- WSe2, Br_{Se} in a sheet, 1 of 24 replaced: DFT (PBEsol) (remark: doubtful: the k-mesh, or the interpolation on it, may be too coarse) vacuum work function 3.69 eV
- (100)-oriented TiSi surface (space group Cmmm), film 7.3 angstroms in thickness: BLYP vacuum work function 3.20 eV
- (100)-oriented SrAgCoAs2 surface (space group P4/nmm), film 4.4 angstroms in thickness: DFT (PBE) vacuum work function 3.21 eV
- (010)-oriented NiVTe4 surface (space group P2_1/m), film 5.4 angstroms in thickness: DFT (PBEsol) vacuum work function 4.62 eV
- (11-20)-oriented TiSi3C4 surface (space group P3m1), film 4.7 angstroms in thickness: DFT-LDA vacuum work function 4.84 eV
- (10-10)-oriented Sc2YN3 surface (space group P-3m1), film 5.6 angstroms in thickness: DFT (PBEsol) vacuum work function 3.74 eV
- (100)-oriented ScNbB2 surface (space group Pmn2_1), film 6.3 angstroms in thickness: r2SCAN meta-GGA vacuum work function 3.50 eV
- (010)-oriented h-TiAl2 surface, film 12.1 angstroms in thickness: r2SCAN meta-GGA vacuum work function 4.35 eV
- Mg3Au (space group P63/mmc), (0001) surface, 17.1 Å film: rSCAN vacuum work function 3.38 eV
- (010)-oriented FeNiB2 surface (space group Pmn2_1), film 5.2 angstroms in thickness: DFT-LDA vacuum work function 4.72 eV
- CoNiB2 (space group Pmn21), (100) surface, 5.9 Å film: DFT-LDA vacuum work function 5.47 eV
- CoCu, (11-20) film, about 7 Å thick, with Ru for the outermost Co: DFT (PBEsol) vacuum work function 4.60 eV
- ordered Ti0.5Zr0.5, slab model of the (100) surface, ~8 Å thick ({11-20} of the parent hexagonal lattice), outermost Ti replaced by V: DFT (PBEsol) vacuum work function 3.48 eV
- (0001)-oriented Ni2In3 surface (space group P-3m1), film 16.1 angstroms in thickness: DFT (PBE) vacuum work function 4.16 eV
- (001)-oriented rutile VO2 surface, film 7.0 angstroms in thickness: DFT (PBEsol) vacuum work function 4.78 eV [experiment: VO2 (P21/c): work function 4.81 eV]
- NiFe (space group R-3m), (10-10) surface, 4.3 Å film: DFT (PBEsol) vacuum work function 4.73 eV
- yuanjiangite (AuSn), (10-10) facet, film 7.5 angstroms in thickness: r2SCAN meta-GGA vacuum work function 4.29 eV
- (100)-oriented TaWSi4 surface (space group C2/m), film 12.0 angstroms in thickness: DFT (PBE) vacuum work function 4.37 eV
- rock-salt ZrN (space group Fm-3m), (001) surface, 4.6 Å film: DFT (PBE) vacuum work function 2.55 eV [experiment: ZrN (Fm-3m): work function 3.9 eV]
- (100)-oriented ordered Sc0.8Al0.2N surface (space group C2/m), film 9.0 angstroms in thickness: DFT (PBEsol) vacuum work function 3.40 eV
- ZrTi4N5 (space group Immm), (001) surface, 7.6 Å film: DFT (PBEsol) vacuum work function 3.04 eV
- VSSe (space group P63mc), sheet, 1 layer: MS2 (remark: doubtful) vacuum work function 5.50 eV
- (110)-oriented B2 CoFe surface, film 12.1 angstroms in thickness: DFT-LDA vacuum work function 5.14 eV
- (001)-oriented MnFe2Co2 surface (space group Immm), film 12.3 angstroms in thickness: r2SCAN+rVV10 (remark: doubtful) vacuum work function 4.62 eV
- (100)-oriented NaPd3 surface (space group I4/mmm), film 5.9 angstroms in thickness: DFT (PBE) vacuum work function 3.91 eV
- RhGe, slab model of the (100) surface, ~9 Å thick, outermost Ge replaced by As: DFT (PBE) vacuum work function 4.75 eV
- NiCu5 (space group C2/m), (010) surface, 11.3 Å film: DFT (PBEsol) vacuum work function 4.61 eV
- (010)-oriented CuSe2 surface (space group Pnnm), film 15.6 angstroms in thickness: DFT (PBE) vacuum work function 5.06 eV
- ordered Ta0.5Nb0.5S2, two-dimensional (2D) nanosheet: DFT (PBEsol) vacuum work function 6.05 eV
- (100)-oriented ordered Si1.5Ge0.5C surface (space group I-4m2), film 4.9 angstroms in thickness: DFT (PBE) vacuum work function 4.95 eV
- (010)-oriented InSe surface (space group Pnnm), film 11.1 angstroms in thickness: DFT-LDA vacuum work function 4.48 eV [experiment: InSe (R3m): work function 4.5 eV ((001) face, XPS secondary-electron cutoff)]
- (10-11)-oriented Fe2O3 surface (space group R-3c), film 5.8 angstroms in thickness: DFT (PBEsol) vacuum work function 5.24 eV [experiment: Fe2O3 (γ, spinel type, Fd-3m): work function 3.9 eV]